Al₃GaInY₂Sb₇ in Cm, #8 by PBEsol => volume per atom 29.2 Å³/atom
beta-GeTe by SCAN+rVV10 => volume per atom 25.8 Å³/atom [measured: volume = 27.27 Å³/atom (diffraction)]
NbNO₂F₆ in C2/m, #12, P = 0.5 GPa by HSE06+D3(BJ) => computed band gap 5.98 eV
ZnLiNaTe₂ in P3m1, #156 by GLLB-SC => computed band gap 1.75 eV
NiAs-type AlAs in P63/mmc by HSE06 => electronic density of states near the Fermi level (within about 0.2 eV) 0.141 states/eV per atom
YZrN2 in P4/mmm by AM05 => formation energy per atom -2.00 eV atom⁻¹
IrAg₂Br₆ in R3̄, #148 by rVV10 => electronic density of states near the Fermi level (within about 0.2 eV) 0.957 states/eV per atom, Voigt–Reuss–Hill shear modulus 9.79 GPa, Hill-averaged Young's modulus 26.19 GPa, stiffness matrix element C11 51.44 GPa, stiffness matrix element C12 29.38 GPa, stiffness matrix element C13 16.32 GPa
Pb₂Sr₂KRb₃ in Pm, #6 by PET-OMAD-S (machine-learned potential) (remark: without LO-TO splitting) => top zone-centre optical mode 139 cm^-1